First-principles data

r2SCAN meta-GGA predicts that KBi2NbSe6 (C2/m) has a harmonic mean of the directional hole effective masses of 0.625 m_e. HSE06 hybrid DFT predicts that the Ru-Ni compound RuNi$_5$ (Amm2, #38) has a net magnetic moment μ of 1.02 μ_B/atom. PET-OMAD-S+D3(BJ) (machine-learned potential) predicts that CS$_{14}$ (R$\bar{3}$m, #166) (+3% biaxial (0001) strain at constant perpendicular cell length) has a strain energy of 3.630 meV per atom and an avg. in-plane stress (+ = tension) of 0.763 GPa. SevenNet-l3i5 (machine-learned potential) predicts that ZnLi$_2$GeO$_4$ (I$\bar{4}$2m, #121) has an incompressibility of 90 GPa. GLLB-SC predicts that the barium tin telluride Ba$_3$SnTe$_4$ (Pmm2, #25) has a harmonic mean of the directional hole effective masses of 0.592 m_e. HSE06 hybrid DFT gives the zirconium cobalt nickel silicide Zr$_2$CoNiSi$_2$ (C2/m, #12) a V/N of 14.6 Å³ per atom. r2SCAN+rVV10+SOC predicts that Si4H8N2S2 (C2/c) has a ΔE$_f$ of -0.22 eV/atom. DFT (PBEsol) predicts that TiVO4 (I41md) has a V/N of 10.0 Å³ per atom. B3PW91 predicts that Cu$_2$LiNa$_2$FrP$_2$ (C2/m, #12) (pressurized to 3 GPa) (remark: doubtful) has a calculated energy band gap of 1.46 eV. PBEsol+SOC predicts that diamond (C) has a V/N of 5.6 Å³ per atom. In experiments on it, the volume is 5.67 Å³/atom (283 K, diffraction). HSEsol gives TlAuSe (Cmcm) a calculated energy band gap of 0.95 eV. DFT (PBEsol) predicts that the Fe-Pt compound Fe$_2$Pt (C2/m, #12) (pressurized to 9 GPa) has a largest Fe–ligand distance in the first coordination shell of 2.994 angstrom and a (V − V$_0$)/V$_0$ of -3.797 %. DFT (PBEsol) gives Ir3Ge7-type Mo$_3$Sb$_7$ (+1% axial strain in the [001] direction) a V/N of 21.8 Å³ per atom. HSE06 hybrid DFT gives the Mn-Ni-Sn compound MnNiSn (P6$_3$/mmc, #194) a DOS near E$_F$ (about ±0.2 eV) of 0.274 states/eV per atom, a DOS spin polarization near E$_F$ of -27.92 % and a max. atomic spin moment m$_s$ of 4.129 μ_B. rVV10 gives COS (R3m) (-1% biaxial strain in the (10-10) plane) (remark: doubtful) a harmonic mean of the directional hole effective masses of 3.433 m_e. r2SCAN-L gives CdHfPd2 (Fm-3m) a V/N of 17.6 Å³ per atom. DFT-LDA predicts that Al4CO4 (Cmc21) (+1.5% uniaxial strain along [001]) has a calculated energy band gap of 3.69 eV. r2SCAN meta-GGA predicts that moissanite-6H (SiC) (+2.25% shear deformation between [1$\bar{1}$00] and [11$\bar{2}$0]) has a strong optical absorption onset E$_{onset}$ at 10 μm⁻¹ of 5.037 eV, a reflectivity at 589 nm of 20.45 %, a n(589 nm) of 2.651, a k (589 nm) of 0.000, a n(193 nm) of 3.972 and a k (193 nm) of 1.252. As measured, unstrained SiC (6H, P63mc) has a refractive index of 2.7. r2SCAN meta-GGA predicts that the Zr-Ga compound Zr$_3$Ga$_5$ (Pmmm, #47) (fixed Ti$_3$Ga$_5$ cell) has a DOS near E$_F$ (about ±0.2 eV) of 0.362 states/eV per atom. mBJ gives the calcium zinc telluride Ca$_4$ZnTe$_5$ (R$\bar{3}$m, #166) a calculated direct band gap of 2.200 eV. HSE06 hybrid DFT predicts that C$_{14}$H$_{24}$N$_2$NiO$_{15}$P$_4$ (C2/c, #15) (-2% biaxial strain parallel to (001)) has a calculated energy band gap of 4.10 eV. HSE06 hybrid DFT gives Pb2SiTeSe3 (P21/m) (on the lattice of Ba2SiTeSe3) a calculated direct band gap of 1.608 eV. HSE06 hybrid DFT gives Sn$_3$Ag$_3$Y$_3$SrBa$_2$ (Imm2, #44) (-1% biaxial strain parallel to (100)) a V/N of 29.4 Å³ per atom. DFT (PBEsol) gives Au$_2$AgPSe$_4$ (I$\bar{4}$2m, #121) a V/N of 24.0 Å³ per atom.